CdCl2-type nickel(II) chloride; r²SCAN+rVV10; largest spin moment on one atom 1.559 μB; vs experimental value: ordered moment 2.11 μB (for Ni)
trigonal GaAlN2 [P3m1, trigonal]; PET-MAD-S 1.6 (machine-learned potential); volume 10.9 Å³/atom
TiMoN [P3m1]; GGA-PBEsol; resistivity times mean free path, ρλ (in the basal plane) 11.70 10⁻¹⁶ Ω m²; resistivity times mean free path, ρλ (along c) 10.67 10⁻¹⁶ Ω m²
trigonal Zn2NiO3 [P-3m1, trigonal], biaxial ε∥ = -2%, (0001) plane; DFT-LDA; net moment 0.00 μB/atom
monoclinic Ge2SiN4 [Cc, monoclinic]; HSE06@PBE; calculated smallest direct gap 4.229 eV
orthorhombic IrSbTe [Pca2_1, orthorhombic]; GGA-PBEsol (remark: without LO-TO splitting); top optical phonon 209 cm-1
cubic AlGa3P4 [P-43m, cubic]; GGA-PBEsol; static permittivity 12.1
trigonal lithium calcium silicate [P3_121, trigonal], ε_[0001] = -1.2%, uniaxial; rigid-ion Morse (force field); energy relative to the unstrained cell 0.649 meV/atom; uniaxial stress, positive in tension -1.537 GPa
AgSbSeTe [P3m1], -2% biaxial strain in the (0001) plane; SCAN; calculated band gap 0.22 eV
rhombohedral TiBiSc2O6 [R32, rhombohedral], at a pressure of 2 GPa; GGA-PBE; lattice constant a 5.593 Å; lattice constant c 13.99 Å; density 5.820 g/cm³; mean distance to the nearest neighbour 2.003 Å; shortest distance from Ti to its first shell of neighbours 1.861 Å; longest distance from Ti to its first shell of neighbours 1.861 Å
orthorhombic TiMo6 [Fmmm, orthorhombic], biaxial ε∥ = -1.6%, (010) plane; GGA-PBEsol; longest distance from Mo to its first shell of neighbours 2.737 Å; strain normal to the (010) plane 1.491 %
monoclinic Mg3N2O8 [P2_1/c, monoclinic]; SevenNet-0 (machine-learned potential); volume 11.1 Å³/atom